crystal & symmetry & system & theory & remark & magnetic moment [μB per atom] & measured \\
\hline
SrMnPb & P4/nmm & on the lattice of SrMnGe & PBEsol & - & 0.9 & - \\
Hf2Pt2Co2ZnGa & P-4m2 & at 4.5 GPa & r2SCAN & - & 0.4 & - \\
MnRhCoGe & F-43m, cubic & +2% axial strain along [111] at fixed cross-section & HSE06 & - & 1.3 & MnRhCoGe (LiMgPdSn-type (Y-type) cubic Heusler, F-43m): saturation moment per atom 1.225 μB (5 K, vibrating sample magnetometry up to 50 kOe) \\
FeCo$_2$Ge & P4/mmm, tetragonal & (001)-plane biaxial strain: +1.6%, cell clamped out of plane & PBEsol & - & 1.3 & unstrained FeCo2Ge (Fm-3m): saturation moment per atom 1.39 μB (at 4.2 or 5 K) \\
Ca2MnBiO6 & C2/m & -2.4% uniaxial strain along [010], other dimensions held & HSE06 & - & 0.4 & - \\
VSeTe & P-3m1 & on the lattice of MoSeTe & rev-vdW-DF2 & - & 0.3 & - \\
MgFePd$_6$ & P4/mmm, tetragonal & +2% (001) biaxial strain & MVS & - & 0.6 & - \\
Cr$_2$VNb$_2$N$_5$ & P1, triclinic & Cm ordering & HISS & - & 0.7 & - \\
NbCo$_2$ & P6$_3$/mmc, hexagonal & - & rVV10 & - & 0.1 & - \\
Sm$_4$SbSe$_3$ & I4/mmm, tetragonal & - & r2SCAN & - & 2.9 & - \\
CrPt$_3$ & I4/mmm, tetragonal & AFM ↑↓↑↓ & PBEsol & - & 0.0 & CrPt3 (Pm-3m): net moment 0.63 μB/atom (from the magnetisation, on an annealed alloy) \\
UFeGa & P-62m, hexagonal & - & PBEsol+SOC & - & 0.1 & - \\
BaVMnP$_2$ & I-4m2, tetragonal & - & r2SCAN & doubtful & 0.4 & - \\
Mn3AsCl2Br & Pm & -1% biaxial strain in the (010) plane & HSE06 & - & 2.1 & - \\
gamma-MnS & P63mc & at 4.5 GPa & mBEEF & not the ground state & 2.5 & - \\
Mn$_2$IrCo$_2$PdAl$_2$ & P4mm, tetragonal & - & PBEsol & - & 1.2 & - \\